{"formula": "β-iron selenide", "sg": "P4/nmm", "xc": "r²SCAN", "spin moment at the Fe site [μB]": 3.07}
{"formula": "FeAl (iron monoaluminide)", "sg": "Pm-3m", "xc": "PBE0", "spin moment at the Fe site [μB]": 2.81, "measured": "ordered moment 0 μB (for Fe)"}
{"formula": "ferroselite (iron diselenide)", "xc": "revPBE", "spin moment at the Fe site [μB]": 0.00}
{"formula": "RbFeMo2O8 (rubidium iron molybdate)", "sg": "P-3m1", "xc": "PBEsol", "spin moment at the Fe site [μB]": 3.73, "measured": "RbFeMo2O8 (P-3): ordered moment 3.9 μB (for Fe)"}
{"formula": "Fe7C3", "sg": "Pnma", "xc": "LAK", "spin moment at the Fe site [μB]": 2.70}
{"formula": "inverse spinel magnesium ferrite", "sg": "Imma", "xc": "PBEsol", "spin moment at the Fe site [μB]": 3.22, "measured": "MgFe2O4 (spinel, Fd-3m): ordered moment 2.48 μB (for Fe, Fe3+ on octahedral B site, 14 mol% Mg on A sites, neutron diffraction)"}
{"formula": "orthorhombic perovskite terbium orthoferrite", "xc": "HSE06+D3", "remark": "4f moments left out", "spin moment at the Fe site [μB]": 3.96, "measured": "ordered moment 4.8 μB (orthorhombic perovskite, for Fe, neutron diffraction)"}
{"formula": "inverse Heusler Fe2CoGa", "xc": "PBEsol", "spin moment at the Fe site [μB]": 2.53, "spin moment at the Co site [μB]": 1.05}
{"formula": "Fe3Al2Si4", "sg": "Cmcm", "xc": "AM05", "spin moment at the Fe site [μB]": 0.00}
{"formula": "D03 Fe3Ga", "xc": "BEEF-vdW", "spin moment at the Fe site [μB]": 2.50, "measured": "ordered moment 2.18 μB (for Fe, 298 K, site D)"}
{"formula": "cubanite (CuFe2S3)", "sg": "Pnma", "xc": "rev-vdW-DF2", "spin moment at the Fe site [μB]": 2.60, "measured": "ordered moment 3.2 μB (for Fe, roughly)"}
{"formula": "CuFeS2 (copper iron sulfide)", "sg": "I-42d", "xc": "B3LYP", "spin moment at the Fe site [μB]": 3.61, "measured": "ordered moment 3.8 μB (chalcopyrite, for Fe)"}